Ca3MgF8 [Immm]; r²SCAN (remark: without LO-TO splitting); top optical phonon: 473 cm-1
Ta<sub>3</sub>Mn [P4/mmm]; GGA-PBEsol (remark: without LO-TO splitting); top optical phonon: 262 cm-1
SrCaAl<sub>4</sub>O<sub>8</sub> [F-43m]; rigid-ion Morse (force field) (remark: without LO-TO splitting); top optical phonon: 1003 cm-1
RuO<sub>2</sub> [Pa-3]; GGA-PBEsol (remark: without LO-TO splitting); top optical phonon: 626 cm-1; vs experimental value: RuO2 (rutile, P42/mnm): highest zone-centre phonon 716 cm⁻¹ (single crystal, B2g, highest of Raman-active modes only, Raman scattering)
Ca<sub>4</sub>Bi<sub>6</sub>O<sub>13</sub> [Amm2], at 10 GPa; MACE-MPA-0+D3(BJ) (machine-learned potential) (remark: without LO-TO splitting); top optical phonon: 730 cm-1
In3AlSb2As2 [R3m]; GGA-PBEsol (remark: without LO-TO splitting); top optical phonon: 335 cm-1
HP1-SiS<sub>2</sub>, +2.4% [010] uniaxial strain, lateral dimensions fixed; rVV10 (remark: without LO-TO splitting); top optical phonon: 567 cm-1; vs experimental value: unstrained SiS2 (bulk chain structure of edge-sharing tetrahedra, Ibam): highest zone-centre phonon 630 cm⁻¹ (Raman)
Sr<sub>2</sub>IrH<sub>5</sub> [I4mm], +3.6% [001] uniaxial strain; GGA-PBEsol (remark: without LO-TO splitting); top optical phonon: 1951 cm-1
AgSbF<sub>6</sub> [R-3]; HSE (remark: without LO-TO splitting); top optical phonon: 636 cm-1
B<sub>6</sub>Ge [R-3m]; HSE (remark: without LO-TO splitting); top optical phonon: 1008 cm-1
ZnIn2GeO6 [P-3m1], on the lattice of ZnGa2GeO6; MACE-MPA-0+D3(BJ) (machine-learned potential) (remark: without LO-TO splitting); top optical phonon: 688 cm-1
Zr<sub>3</sub>C<sub>2</sub> [P-3m1]; PET-MAD-S 1.6 (machine-learned potential) (remark: without LO-TO splitting); top optical phonon: 572 cm-1
ordered Sn<sub>0.5</sub>Ge<sub>0.5</sub>As [I-42d]; HSE (remark: without LO-TO splitting); top optical phonon: 267 cm-1
Cd<sub>2</sub>ZrN<sub>2</sub> [P-3m1]; r²SCAN (remark: without LO-TO splitting); top optical phonon: 584 cm-1
MnSnAl [P4<sub>2</sub>/mmc]; r²SCAN (remark: doubtful; without LO-TO splitting); top optical phonon: 306 cm-1
TaN [P-62m], (0001) biaxial strain, ε = -1.6%; PET-OMat-S (machine-learned potential) (remark: without LO-TO splitting); top optical phonon: 706 cm-1
fluorite-type PtSn2 [Fm-3m], -2.4% biaxial strain in the (110) plane; r²SCAN (remark: without LO-TO splitting); top optical phonon: 157 cm-1
TiSiO<sub>4</sub> [I-4m2]; r2SCAN+D3(BJ)-ATM (remark: without LO-TO splitting); top optical phonon: 815 cm-1
Cs<sub>2</sub>CaCd<sub>2</sub>Se<sub>4</sub> [C2/m]; GGA-PBEsol (remark: without LO-TO splitting); top optical phonon: 213 cm-1
MnFe2Pt3 [P2/m]; r²SCAN (remark: not the ground state; without LO-TO splitting); top optical phonon: 247 cm-1
MgCd4Se5 [I-4]; PET-OMAD-S+D3(BJ) (machine-learned potential) (remark: without LO-TO splitting); top optical phonon: 288 cm-1
K<sub>2</sub>YInO<sub>4</sub> [P2/m]; r2SCAN+D3(BJ) (remark: without LO-TO splitting); top optical phonon: 517 cm-1
Cs<sub>2</sub>KCoH<sub>6</sub> [Fm-3m]; MACE-MPA-0 (machine-learned potential) (remark: without LO-TO splitting); top optical phonon: 1685 cm-1
LiLaTe<sub>2</sub> [R-3m]; GGA-PBEsol (remark: without LO-TO splitting); top optical phonon: 202 cm-1